Calculated properties

Crystal & Symmetry & System & Functional & Result & measured \\
\hline
tetragonal intermetallic Mg2PdIn2 & I4/mmm, no. 139 & - & DFT-r2SCAN & net spin moment 0.00 μB per atom & - \\
Sc8N5 & R-3m & - & linear response in r²SCAN & λe-ph 0.32 & - \\
orthorhombic CdBeS2 (cadmium beryllium sulfide) & Pna21, no. 33 & (010) facet & r²SCAN+rVV10 & γ_surf 0.62 J/m² & - \\
La3AgSnSe7 & P63 & - & r²SCAN+rVV10 & modulus of elasticity in shear 28 GPa; elastic modulus 71 GPa & - \\
Cs2SnF6 & P-3m1 & - & AMSET without the carriers' screening of phonons (r²SCAN's bands fitted to HSE06's, with spin-orbit coupling) & μp at 900 K from AMSET 0.0 cm²/(V s); maximum p-type power factor at 900 K from AMSET 0.1 μW/(cm K²); AMSET thermopower at 900 K for 10¹⁹ cm⁻³ hole doping 763 uV/K; ZT_max (p-type, T = 900 K, κph assumed) 0.00; μh (AMSET, 900 K, second-best axis) 0.0 cm²/(V s); inverse hole lifetime due to polar phonons in the impurity-free crystal at 900 K 6480.2 per ps & - \\
XA-type Fe2NiAl & - & double counting: fixed, bands: r2scan, kelvin: 600, wavelength: 5000 & r²SCAN+DMFT at 600 K with a fixed double counting & Eg from paramagnetic DMFT optics 0.0 eV; R(5000 nm) from DMFT 80 %; optical absorption coefficient α at λ = 5000 nm (DMFT) 22.5 per μm; ratio of DMFT to DFT optical spectral weight up to 0.5 eV 74 %; flat-surface solar absorptivity calculated by DMFT 38.4 %; T_vis of a 10 nm metal film from DMFT 23 % & - \\
monoclinic SrMg5O6 (strontium magnesium oxide) & C2/m, no. 12 & - & DFT-r2SCAN & lattice thermal conductivity along the most conductive direction at 300 K (BTE, r2SCAN) 4.43 W/(m·K) & - \\
monoclinic Sc5HfN5 (scandium hafnium nitride) & C2/m, no. 12 & - & DFT-r2SCAN & net spin moment 0.00 μB per atom & - \\
GdCo3B2 & P6/mmm & - & phonons alone in PBEsol, with the spins held in order, at 300 K & electron MFP for e-ph scattering ℓe-ph(300 K) 7.0 nm; electron-phonon resistivity ρe-ph at T = 300 K 16.35 μΩ·cm & - \\
orthorhombic yttrium indium oxide & I212121, no. 24 & - & DFT-HSE06 & calculated electronic band gap 3.65 eV & YInO3 (P63cm): band gap = 3.8 eV (powder, diffuse reflectance edge) \\
SrBi2Nb2O9 & Cmc21 & - & DFT-HSE06 & calculated minimum direct band gap 3.77 eV; volumetric mass density 7.09 g/cm^3; signed distance to the hull of all other phases (positive above) -12 meV/atom & band gap = 3.43 eV (orthorhombic), density = 7.293 g/cm³ (orthorhombic Aurivillius, ceramic, X-ray density, XRD Rietveld refinement) \\
LaTc2Ge2 & C2/m & - & DFT-r2SCAN & ω_log (r2SCAN) 18.1 meV; clean-limit London penetration depth (r2SCAN) 103 nm; clean-limit coherence length (r2SCAN) 402 nm; λep⟨(ħω)²⟩ with the r²SCAN functional 213 meV² & - \\
aluminum arsenide & - & - & DFT-r2SCAN & static dielectric constant κ 10.2 & static permittivity = 10.6 \\
HgIn2Se4 & I-4 & - & derived from perturbation theory for the dielectric response (r²SCAN) & highest principal index of refraction 2.79; mean Born dynamical charge on In 2.86 e & - \\
tetragonal diiron boride & I4/mcm, no. 140 & - & Meep, on r²SCAN & wire-grid polarizer extinction ratio at 365 nm 31.1 dB; wire grid polarizer transmission (365 nm) 67 % & - \\
Zr2PbC MAX phase & - & - & Ziman's formula (on r²SCAN's electron-phonon coupling, with PBEsol's spin-orbit correction) & temperature coefficient of resistivity (TCR) due to electron-phonon scattering at 300 K 0.381 % per K & - \\
tetragonal Ba3In2O6 (barium indium oxide) & I4/mmm, no. 139 & - & DD-RSH-CAM with spin-orbit coupling & calculated difference between the lowest direct and fundamental band gaps (E_dir − Eg) in DD-RSH-CAM 0.82 eV & - \\
tetragonal MgCdZn2Te4 (magnesium cadmium zinc telluride) & I-4, no. 82 & - & DFT-r2SCAN & bulk elastic modulus 44 GPa & - \\
trigonal V3SCl7 & P3m1, no. 156 & - & r²SCAN+rVV10 & bulk elastic modulus 26 GPa & - \\
orthorhombic Sr2CuGeSi2 & Fmmm, no. 69 & (010) facet & DFT-r2SCAN & γ_surf 1.16 J/m² & - \\
AgInSnS4 & Imma & - & PBEsol, with the gap widened to HSE06's & high-frequency dielectric constant with the band gap corrected to the HSE06 value 7.5; static dielectric constant with the band gap corrected to the HSE06 value 13.3 & - \\
orthorhombic LiB6C & Amm2, no. 38 & (010) facet & DFT-r2SCAN & ionisation energy 3.89 eV & - \\
scheelite-type sodium perrhenate & - & - & DFT-r2SCAN & net spin moment 0.00 μB per atom & - \\
Ca2AsI & R-3m & - & r²SCAN+rVV10 & bulk elastic modulus 36 GPa & - \\